Computed values

HSE06+D3(BJ) gives LuHBrI (P3m1, #156) a calculated VBM–CBM gap of 4.05 eV.
HSE06+D3(BJ) predicts that Zr4SnS10 (C2/m) has a calculated VBM–CBM gap of 1.54 eV.
HSE06 predicts that KMnOSe (P4/nmm, #129) (remark: not the ground state) has a calculated VBM–CBM gap of 0.00 eV.
HSE06 predicts that CoPd2 (I4/mmm) has a calculated VBM–CBM gap of 0.00 eV.
GW (G0W0@PBEsol) predicts that PbO2 (Fm-3m, #225) (at 4.5 GPa) has a calculated VBM–CBM gap of 0.00 eV. When PbO2 (β, P42/mnm) at ambient pressure is measured, the optical gap is 1.7 eV.
GGA-PBEsol gives CoNi3Pt4 (I4/mmm) a calculated VBM–CBM gap of 0.00 eV.
HSE12s gives AlB2-type NbB2 (P6/mmm) (+1.2% biaxial strain in the (10-10) plane) a calculated VBM–CBM gap of 0.00 eV. When unstrained NbB2 (AlB2 type, P6/mmm) is measured, the band gap is 0 eV (a metal, no gap).
HSE06 predicts that Ba3CaHf2S8 (P-3m1, #164) has a calculated VBM–CBM gap of 3.20 eV.
HSE06 gives LiVIrAl (F-43m) a calculated VBM–CBM gap of 0.74 eV.
HISS predicts that Cu4Ni (I4/mmm, #139) has a calculated VBM–CBM gap of 0.00 eV. As measured, Cu0.8Ni0.2 (alloy) has a band gap of 0 eV (metallic, no gap).
HSE06 gives Mn5Pd (P-3m1) (on the lattice of Co5Pd) a calculated VBM–CBM gap of 0.00 eV.
HSE06 predicts that Rb2K2ZnBi2 (R-3m, #166) has a calculated VBM–CBM gap of 0.88 eV.
r²SCAN gives Ag2GeS3 (Cmc21) a calculated VBM–CBM gap of 0.92 eV. Experiment gives it a band gap of 1.98 eV (optical absorption edge).
LDA predicts that C5FeO5 (C2/c) has a calculated VBM–CBM gap of 3.66 eV.
vdW-DF-cx predicts that Mg2Cd5S7 (R3m, #160) has a calculated VBM–CBM gap of 1.56 eV.
HSE06 predicts that La2Fe2CoPtB4 (C222, #21) (-0.75% uniaxial strain along [001]) has a calculated VBM–CBM gap of 0.00 eV.